DFT results

Crystal  Space group  System  Method  Remark  Highest zone-center phonon frequency [cm-1]  measured
hexagonal InGaO3  -  under 6 GPa  DFT-PBEsol  without LO-TO splitting  681  -
Mg4SnSeTe4  No. 160  -  PET-OMAD-S (machine-learned potential)  without LO-TO splitting  263  -
HfWRu2  No. 47  -  SevenNet-l3i5 (machine-learned potential)  without LO-TO splitting  188  -
KCoSe2  C2/c  -  MACE-MPA-0 (machine-learned potential)  not the ground state; without LO-TO splitting  236  -
ErYZnCd  No. 216  -  PET-OMat-S (machine-learned potential)  without LO-TO splitting  132  -
Mo3S4Se2  -  sheet  Stillinger-Weber (force field)  without LO-TO splitting  496  -
ordered Ge0.5Sn2.5N4  No. 6  -  PET-MAD-S 1.6 (machine-learned potential)  without LO-TO splitting  817  -
RbK5Br6  No. 12  -  MACE-MPA-0+D3(BJ) (machine-learned potential)  without LO-TO splitting  141  -
RuNi  P4/mmm  +1.5% shear strain between [001] and [100]  DFT (LDA)  without LO-TO splitting  252  -
ZnGe2O5  Cmcm  -  rigid-ion Morse (force field)  without LO-TO splitting  942  -
NiSbTe4  No. 10  -  PBE+D3(BJ)  without LO-TO splitting  186  -
KNbO3  No. 99  -  r2SCAN+D3(BJ)-ATM  without LO-TO splitting  610  KNbO3 (orthorhombic perovskite, Amm2): highest zone-centre phonon = 602 cm⁻¹ (ceramic, 300 K, Raman scattering)
HgMnSi  No. 216  -  DFT (r2SCAN)  not the ground state; without LO-TO splitting  200  -
cubic GaSb  -  lattice parameters set to AlSb values  PET-OMat-S+D3(BJ) (machine-learned potential)  without LO-TO splitting  219  unstrained GaSb (zinc blende, F-43m): highest zone-centre phonon = 225.6 cm⁻¹ (Raman scattering)
GeSiO4  Cmmm  -1.2% uniaxial strain along [001]  DFT-PBEsol  without LO-TO splitting  878  -
ordered Hf0.5Zr0.5O2  No. 115  under 3 GPa  DFT-PBE  without LO-TO splitting  650  -